compound & symmetry & case & theory & remark & volume [Å3/atom] & experiment \\
\hline
FePd & P6_3/mmc, #194 & - & PET-OMat-S (machine-learned potential) & - & 13.9 & - \\
Ba4CrRe2O12 & R-3m, #166 & - & PBE+U & - & 14.0 & - \\
NaSbO2 & P4mm, #99 & - & DFT-PBEsol & doubtful & 14.9 & - \\
GaAlO3 & R3m, #160 & [1-100] axis strained uniaxially by -3% & PET-MAD-S 1.6+D3(BJ) (machine-learned potential) & - & 10.2 & - \\
FeNiB2 & I-4m2 & -2.4% biaxial strain in the (001) plane & PET-OMat-S (machine-learned potential) & - & 7.8 & - \\
rock-salt NbC & - & - & DFT (LDA) & - & 10.8 & volume = 11.16 Å³/atom (diffraction) \\
PbTiO2S & Pmm2 & - & DFT-PBEsol & - & 15.9 & - \\
InGa2P3 & P3m1, #156 & - & GFN1-xTB (tight binding) & - & 23.4 & - \\
NbWO4 & P2_1/c, #14 & P = 4 GPa & DFT-PBE & - & 10.6 & - \\
Fe5Co2Pd2Ni & Amm2, #38 & - & DFT-PBEsol & - & 11.9 & - \\
ScYGa2O6 & R32, #155 & P = 4.5 GPa & DFT-PBEsol & - & 10.4 & - \\
Ca2RuO4 & Cmce, #64 & biaxial ε∥ = -1%, (001) plane & DFT-PBEsol & doubtful & 12.1 & unstrained Ca2RuO4 (Pbca): volume = 12.69 Å³/atom (diffraction) \\
Hg3PAs & P-6m2, #187 & - & PET-OMAD-S (machine-learned potential) & - & 25.4 & - \\
CdI2-type GeS2 & - & - & PBE+D3(BJ) & - & 19.3 & GeS2 (I-42d): volume = 22.88 Å³/atom (diffraction) \\
WRe & Cmmm, #65 & - & DFT-PBE & - & 15.6 & - \\
rock-salt LuBi & Fm-3m & - & MACE-MPA-0 (machine-learned potential) & - & 29.9 & - \\
bcc Ti & - & - & DFT-PBE & - & 17.3 & volume = 17.68 Å³/atom (298 K, diffraction) \\
NaLiNb2O6 & R3 & -1.5% uniaxial strain along [0001] & SevenNet-0 (machine-learned potential) & - & 11.9 & - \\
ordered Mg0.25Zn0.75S & Pm, #6 & [010] axis strained uniaxially by -1.2% & RPBE & - & 22.0 & - \\
BiSbSTe2 & R3m, #160 & biaxial ε∥ = +1%, (0001) plane & DFT (LDA) & - & 28.9 & - \\
BaYbPI & R3m, #160 & - & MACE-MPA-0+D3(BJ) (machine-learned potential) & - & 33.2 & - \\
SnGeSi5C5 & Cm, #8 & biaxial ε∥ = +2%, (001) plane & DFT-r2SCAN & - & 17.3 & - \\
Au3Sb & Pmm2, #25 & - & PET-OMat-S (machine-learned potential) & - & 20.2 & - \\
YScAlN3 & I4mm, #107 & P = 6 GPa & DFT-PBE & - & 11.6 & - \\
CuPt-ordered Ga0.5Al0.5As & R3m, #160 & [0001] axis strained uniaxially by +2.4% & DFT-PBEsol & - & 23.3 & - \\
TlReS4 & I4_1/amd, #141 & - & SevenNet-0 (machine-learned potential) & doubtful: it relaxed to a cell whose proportions differ from the given one's by over 8% & 27.8 & - \\
alpha-Li3N & - & - & DFT-r2SCAN & - & 10.9 & volume = 11.36 Å³/atom (diffraction) \\
TaRe3S4Te4 & R3m, #160 & - & PET-MAD-S 1.6 (machine-learned potential) & - & 22.0 & - \\
Sr3HfTi2O9 & P4/mmm, #123 & P = 2.5 GPa & DFT-PBEsol & - & 12.3 & - \\
WMoRuO9 & P4mm, #99 & biaxial ε∥ = +2%, (110) plane & PET-OMat-S (machine-learned potential) & - & 14.2 & - \\
ordered ZnS0.5Se0.5 & P3m1, #156 & biaxial ε∥ = +1.5%, (0001) plane & revPBE+D3 & - & 21.2 & - \\
SiGe2C & P3m1, #156 & - & rev-vdW-DF2 & - & 16.5 & - \\